CoCu (P4/nmm) was studied in EAM (force field), where its B_0 equals 136 GPa.

Co2Ni2VSi3 (Pm) was studied in r2SCAN meta-GGA (remark: doubtful: it includes the strain energy of another functional's geometry), where its formation energy equals -0.34 eV atom⁻¹.

SnSeTe (P6_3mc) was studied in PBE+D3(BJ), where its volume equals 27.4 A^3/atom.

MnCl2 (P-3m1) was studied in DFT (PBEsol) (remark: not the ground state), where its computed E_g equals 1.66 eV.

Within DFT-LDA, Al2B4N3P3 (Cm) (-2% biaxial strain in the (001) plane) is found to have a near-Fermi-level density of states (DOS, window half-width ≈ 0.4 eV) of 0.090 states/eV per atom.

Within DFT (PBE), Al2AsP (P-4m2) is found to have a formation energy of -0.56 eV atom⁻¹.

MgZnSc4O8 (F-43m) (+2.4% strain along [001], no Poisson relaxation) was studied in r2SCAN meta-GGA, where its mean nearest-neighbor separation equals 2.069 Å, its shortest center-to-vertex distance in the Sc coordination polyhedron equals 2.119 Å and its distance from scandium to the furthest atom in its first coordination sphere equals 2.148 Å.

BaSrTi2O6 (P4/mmm) (+1% strain along [001], no Poisson relaxation) was studied in rigid-ion Morse (force field), where its strain energy per atom equals 0.881 meV atom⁻¹ and its uniaxial stress σ (positive in tension) equals 2.243 GPa.

Na4Cr4PAs3 (Pmm2) was studied in DFT-LDA, where its magnetization M equals 0.73 μB/atom.

Within DFT (PBEsol), Pb4SnSe5 (I4/mmm) (+2.4% (001) biaxial strain) is found to have a unit-cell parameter a of 4.395 Å, a lattice parameter c of 30.27 Å, a density ρ of 7.626 g/cm^3, a mean nearest-neighbor separation of 3.010 Å, a shortest center-to-vertex distance in the Sn coordination polyhedron of 2.974 Å and a distance from tin to the furthest atom in its first coordination sphere of 3.108 Å.

stumpflite (PtSb) (-1% (11-20) biaxial strain) was studied in PET-OMAD-S (machine-learned potential), where its strain energy per atom equals 2.545 meV atom⁻¹ and its average in-plane stress (tensile positive) equals -1.950 GPa.

GePb2O6 (C222) was studied in optB88-vdW (remark: doubtful: it includes the strain energy of another functional's geometry), where its formation energy equals -0.87 eV atom⁻¹.

Within GW (G0W0@PBE), InGaN2 (P3m1) is found to have a computed E_g of 0.92 eV. Measurements on In0.5Ga0.5N (alloy, wurtzite, P63mc) find a band gap of 1.75 eV (film, 295 K, optical absorption).

In2V2O3S3 (C2) (+1.6% (001) biaxial strain) was studied in DFT (PBE), where its volume equals 17.4 A^3/atom.

Heusler Co2MnSi (Fm-3m) was studied in PBE+D2, where its average electron speed at the Fermi level equals 5.418 10⁵ m/s and its maximum local spin moment equals 2.866 μ_B. In the lab, Co2MnSi (Fm-3m) shows an ordered moment of 3.57 μB (Heusler, for Mn).

Within DFT (PBEsol), Sn5GeSi10 (P2) (+1% (100) biaxial strain) is found to have a volume of 24.5 A^3/atom.

Within PET-OMat-S (machine-learned potential), Mn2AgTe4 (Fd-3m) is found to have a v_L (polycrystal) of 3.164 km/s, a polycrystalline shear wave velocity of 1.400 km/s and a Θ_D (elastic) of 155.7 K.

Ga2B3N3As2 (Cm) was studied in DFT (PBE), where its volume equals 11.3 A^3/atom.

WMoS4 (P-6m2) (uniaxially strained by +1.5% along [0001]) was studied in r²SCAN+D3(BJ), where its volume equals 18.2 A^3/atom.

Li4AsH (I4_1/a) (uniaxially strained by -0.75% along [001]) was studied in DFT (PBEsol), where its volume equals 14.8 A^3/atom.

Within r2SCAN meta-GGA, orthorhombic NiGe (under biaxial strain of +3% in the (001) plane, other dimensions fixed) is found to have a computed E_g of 0.00 eV.

Within PET-OMat-S (machine-learned potential), TaCoCu (Cmcm) is found to have a B_0 of 188 GPa.

WTiO4 (Pnc2) (uniaxially strained by -2.4% along [100]) was studied in DFT (PBEsol), where its near-Fermi-level density of states (DOS, window half-width ≈ 0.4 eV) equals 0.616 states/eV per atom, its strain energy per atom equals 5.193 meV atom⁻¹ and its uniaxial stress σ (positive in tension) equals -6.283 GPa.

Within SCAN, 4H-C is found to have a volume of 5.6 A^3/atom. As measured, C (Fd-3m) has a volume of 5.67 Å³/atom (diffraction).

Within DFT (PBEsol), KGe2Br5 (I4/mcm) is found to have an elastic stiffness c13 of 6.80 GPa, an elastic stiffness c33 of 22.50 GPa, an elastic stiffness c44 of 7.59 GPa, an isotropic Poisson ratio (VRH) of 0.244, a v_L (polycrystal) of 2.426 km/s and a polycrystalline shear wave velocity of 1.411 km/s.

Within DFT (PBEsol), Sr2ZrHfO6 (P4/mmm) (remark: doubtful: it includes the strain energy of another functional's geometry) is found to have a formation energy of -3.41 eV atom⁻¹.

InGa6AlN8 (P-42m) was studied in HSE06@PBE, where its computed minimum vertical band gap equals 2.555 eV.

zinc-blende AlP was studied in DFT (PBEsol), where its volume equals 20.4 A^3/atom.

A nanosheet of BiSbSe2Te was studied in r²SCAN+rVV10, where its electron affinity (EA) equals 4.69 eV.

Within HSE06@PBE, Pb2SSe (Fd-3m) is found to have a computed E_g of 0.58 eV. As measured, PbS0.5Se0.5 (alloy, Fm-3m) has a band gap of 0.33 eV (300 K).

Within DFT (PBEsol), Ag2TaNbO6 (R3) (+4.5% biaxial strain in the (0001) plane) (remark: doubtful) is found to have an electron band mass of 0.75 m_e.

Li2FeNi3O8 (R-3m) (+2.25% (0001) biaxial strain) was studied in DFT-LDA, where its volume equals 9.1 A^3/atom.